Computed values

HSE run on ordered Hg₀.₅Zn₀.₅S in Pm, #6, point defect v_S⁰ (site 5 of 6), 24-atom simulation cell, with respect to the elemental phases (remark: doubtful: it includes the strain energy of another functional's geometry) finished: formation enthalpy = 1.43 eV
HSE run on LaFeSi2 in P21/m finished: theoretical energy band gap = 0.00 eV
LDA run on TaPtTe₅ in Cmcm, #63, 2D slab, 1-layer finished: electronic DOS in a window of about ±0.2 eV centered on the Fermi energy = 0.281 states/eV per atom
HSE run on FrNa2SbS4 in I-42m, (100) surface, 11.0 Å film finished: ⟨dNN⟩ = 2.607 Å, film thickness t from the outermost nuclear positions = 10.01 Å, separation of the closest pair of atoms = 2.315 Å
GGA-PBEsol run on In₂Se(001) surface in Cmcm, #63, film thickness 12.0 Å finished: E_vac − EF = 4.10 eV
HISS run on Ca₂HfPbO₆(010) surface in P2₁/c, #14, film thickness 11.6 Å finished: ionization potential (IP) = 7.74 eV
PET-OMAD-S (machine-learned potential) run on Zr₂TiN₂ in C2/m, #12 finished: volume per atom = 13.2 Å³/atom
GGA-PBEsol run on Rh₂Co₈Pt in C2/m, #12 finished: E_f = 0.03 eV per atom
LDA run on YNbN₂(010) surface in Pnma, #62, film thickness 4.9 Å finished: electronic DOS in a window of about ±0.2 eV centered on the Fermi energy = 0.616 states/eV per atom
HSE run on GaAl₂N₃ in P4/nmm, #129 finished: theoretical maximum gap around the Fermi energy = 3.804 eV, theoretical E_gap (HOMO-LUMO) = 3.804 eV; vs lab value: GaAl2N3 (alloy, P63mc): band gap = 4.87 eV (film, optical transmittance and reflectance)
GGA-PBEsol run on Hf3ZrFe4 in P4/mmm (remark: without LO-TO splitting) finished: highest optical phonon frequency at Γ = 254 cm-1
vdW-DF3-opt1 run on kotulskite (PdTe) in P6₃/mmc, #194, (112̄0) surface, film thickness 8.3 Å finished: E_vac − EF = 4.99 eV